Computed values

monoclinic Li2Ge3ON4 (space group Cm, no. 8); an independent-particle absorption spectrum (r2SCAN+rVV10, shifted to HSE06's gap); birefringence at 589 nm 0.035; index of refraction at 589 nm 2.12; theoretical energy of the absorption threshold above the fundamental gap 0.28 eV
hexagonal MgB (space group P6_3/mmc, no. 194); DFT (r2SCAN); minimum eigenvalue of the electron-phonon resistivity tensor ρe-ph at 300 K 5.84 μΩ cm; electrical resistivity anisotropy ratio (max/min) 1.83; electrical resistivity due to phonon scattering at 77 K, calculated with Ziman's formula and the r2SCAN functional 0.30 μΩ cm; temperature coefficient of resistivity (TCR) due to electron-phonon scattering at 300 K, calculated with r2SCAN 0.56 % per K; Drude relaxation time at 300 K (r2SCAN) 25.6 fs; r2SCAN plasma frequency 5.26 eV
SrReN3 (space group Cc); BEEF-vdW; volumetric mass density 5.10 g/cm^3
trigonal AgScSe2 (space group P-3m1, no. 164); r2SCAN+rVV10; cell volume per atom 21 Å³ per atom
tetragonal ZrGeSb (space group P4/nmm, no. 129); DFT-PBEsol; electrical resistivity at 300 K 19 μΩ cm
tetragonal Y3Ni3C2 (space group P-4m2, no. 115); DFT (r2SCAN); volumetric mass density 5.92 g/cm^3; E_hull (compound itself excluded from the hull) 53 meV per atom; cohesive energy per atom 5.59 eV atom⁻¹; DOS(EF) 0.30 per eV per atom
tetragonal CsSn2Br5 (space group I4/mcm, no. 140); r2SCAN+rVV10; magnetic moment 0.0 Bohr magnetons per atom
monoclinic RbHClF (space group Cm, no. 8); DFT (r2SCAN); cell volume per atom 23 Å³ per atom
CaAl2Si2-type BaCd2As2; r2SCAN+rVV10; electron effective mass m* 0.14 m0
tetragonal CaNiN (space group P4/mmm, no. 123), compare: structure; DFT-PBE; V_atom (PBE) 15.13 Å³ per atom; PBE formation energy -0.633 eV atom⁻¹ [observed: CaNiN (P42/mmc): volume 14.98 Å³/atom (diffraction)]
Y2SiI (space group Fd-3m); DFT (r2SCAN); volumetric mass density 4.84 g/cm^3; E_hull (compound itself excluded from the hull) 67 meV per atom; cohesive energy per atom 4.59 eV atom⁻¹; DOS(EF) 0.40 per eV per atom
stishovite (SiO2); DFT (r2SCAN); volumetric mass density 4.30 g/cm^3; E_hull (compound itself excluded from the hull) 154 meV per atom [observed: density 4.3 g/cm³ (stishovite)]